When a two-dimensional structure of WMoS2Te2 is calculated with PBE, the electron band mass is 0.62 mₑ.

When B2 YZn (Pm-3m) is calculated with PBE, the V/N is 23 Å3/atom. Measurements on it find a volume of 22.56 Å³/atom (diffraction).

When the (11-20) surface of PtCoOSe (R3m) (4.7 Å film) is calculated with revPBE, the WF is 4.6 eV.

When the (001) surface of CoNiSi4 (C2/m) (6.4 Å film) is calculated with LDA, the avg. NN distance r_NN is 2.268 angstrom, the geometric slab thickness excluding atomic radii is 5.335 angstrom and the shortest interatomic distance d_min is 2.234 angstrom.

We ran PBE on the (001) surface of alpha-cristobalite SiO2 (P41212) (7.1 Å film) and found that its conduction band minimum below the vacuum level is 4.6 eV. In experiments on SiO2 (amorphous), the electron affinity is 0.9 eV (298 K).

We ran SevenNet-0 (machine-learned potential) on ordered Zr0.5Ti0.5Si (Pmn2_1, no. 31) and found that its E_f is -0.9 eV per atom.

When 3C-SiC(110) surface (slab thickness 7.7 Å, H-passivated) is calculated with optB88-vdW (remark: doubtful: it includes the strain energy of another functional's geometry), the surface formation energy with respect to the bulk and H2 molecules is 0.034 J m⁻².

When the (110) surface of tetragonal CrB (I41/amd) (4.1 Å film) is calculated with PBEsol (remark: doubtful), the avg. NN distance r_NN is 1.893 angstrom, the geometric slab thickness excluding atomic radii is 2.575 angstrom and the shortest interatomic distance d_min is 1.698 angstrom.

We ran r2SCAN on TaWGe2Si2 (Cm) and found that its E_f is -0.2 eV per atom.

We ran LDA on InAlPSb (P3m1, no. 156) and found that its average DOS within approximately ±0.4 eV of the Fermi level is 0.126 states/eV per atom.

When a two-dimensional structure of SbAsO4 (P2_1/m, no. 11) (layer count 1) is calculated with HSE06@PBE, the calculated E_gap is 5.1 eV.

We ran HSEsol on a two-dimensional structure of ordered HfSe1.5S0.5 (remark: doubtful: it includes the strain energy of another functional's geometry) and found that its mixing energy relative to isostructural HfSe2 and HfS2 sheets is 2.124 meV atom⁻¹.

When Sn2PtSSe5 (Cm, no. 8) is calculated with LDA, the harmonic mean of the directional hole effective masses is 0.332 mₑ.

When a (110)-cut slab of Ta (thickness ~14 Å, Ti replacing the outermost Ta atoms) is calculated with PBEsol, the WF is 4.1 eV.

When the (100) surface plane of strontium ruthenium arsenide SrRu2As2 (I4/mmm, no. 139) (8.3 Å thick film) is calculated with PBE, the WF is 4.0 eV.

We ran PBE on the (11-20) surface plane of NiCdZnSn intermetallic (P3m1, no. 156) (8.4 Å thick film) (remark: doubtful) and found that its average DOS within approximately ±0.2 eV of the Fermi level is 0.452 states/eV per atom.

We ran PBE+D3(BJ) on the (0001) surface plane of In3Sr intermetallic (P6_3/mmc, no. 194) (7.5 Å thick film) (remark: doubtful) and found that its average DOS within approximately ±0.2 eV of the Fermi level is 0.534 states/eV per atom.

When GaB3P4 (P-43m, no. 215) is calculated with r2SCAN, the E_f is -0.3 eV per atom.

When a two-dimensional structure of ordered HfSe0.25S1.75 is calculated with HSE06, the conduction band minimum below the vacuum level is 4.9 eV.

When the (010) surface plane of gold lithium telluride AuLiTe4 (P2/c, no. 13) (4.4 Å thick film) is calculated with PBE, the E_vac − E_VBM is 5.0 eV.

When a neutral Cu interstitial in MgZnO2 (P3m1) (36-atom cell) is calculated with PBE, the largest atomic shift in the host crystal is 0.606 angstrom.

We ran PBE on B2 FeCo(110) surface (12.1 Å thick film) and found that its total magnetic moment per atom is 2.3 μB per atom.

When the (001) surface plane of Pd2Au intermetallic (Cmcm, no. 63) (5.9 Å thick film) is calculated with revPBE, the average DOS within approximately ±0.2 eV of the Fermi level is 1.231 states/eV per atom.

We ran PBE on the point defect Al_Ni in platinum nickel silicide PtNiSi2 (Pmn2_1, no. 31) (substituted fraction x = 1/8) and found that its unit-cell edge length a is 3.553 angstrom, its b lattice parameter is 5.397 angstrom, its unit-cell parameter c is 5.903 angstrom, its average nearest-neighbor distance at the 10-coordinate dopant site is 2.684 angstrom and its change in average atomic volume is 1.903 %.

We ran r2SCAN on the point defect Va_Sc^{×} (site 1 of 2) in yttrium scandium indium nitride Y2Sc2InN5 (R3m, no. 160) (supercell of 30 atoms) (remark: doubtful: the moment doesn't fit the electron count, so bands are partly filled on this k-mesh) and found that its net spin magnetisation per cell is 2.723 Bohr magnetons and its largest atomic spin magnetic moment is 0.285 Bohr magnetons.

When the point defect Zn_Ga in Cr3Ga intermetallic (Pm-3n, no. 223) (substituted fraction x = 1/8) is calculated with PBEsol, the unit-cell edge length a is 4.532 angstrom, the average nearest-neighbor distance at the 12-coordinate dopant site is 2.527 angstrom and the change in average atomic volume is -0.140 %.

We ran PBE on Pt3Au2Ag intermetallic (Amm2, no. 38) (remark: doubtful: it includes the strain energy of another functional's geometry) and found that its E_f is 0.0 eV per atom.

We ran PBEsol on GeSiS4 (I-4) and found that its V/N is 23 Å3/atom.

When the (10-10) surface plane of vanadium nitride V2N3 (P-3m1, no. 164) (7.2 Å thick film) is calculated with PBEsol, the avg. NN distance r_NN is 1.684 angstrom, the geometric slab thickness excluding atomic radii is 5.900 angstrom and the shortest interatomic distance d_min is 1.285 angstrom.

When the gallium phosphide GaP is calculated with MACE-MPA-0 (machine-learned potential), the bulk modulus B is 80 GPa. As measured, it has a bulk modulus of 88 GPa (zincblende).

We ran PBE on InGaAsSb (R3m, no. 160) and found that its average DOS within approximately ±0.4 eV of the Fermi level is 0.117 states/eV per atom.

We ran PBE+D3(BJ) on ordered Sb2Se2.5S0.5 (Pmn2_1, no. 31) and found that its theoretical density is 5.828 g cm⁻³, its avg. NN distance r_NN is 2.656 angstrom, its unit-cell edge length a is 3.964 angstrom, its b lattice parameter is 11.68 angstrom, its unit-cell parameter c is 11.25 angstrom and its ⟨d_NN⟩ for Se is 2.701 angstrom.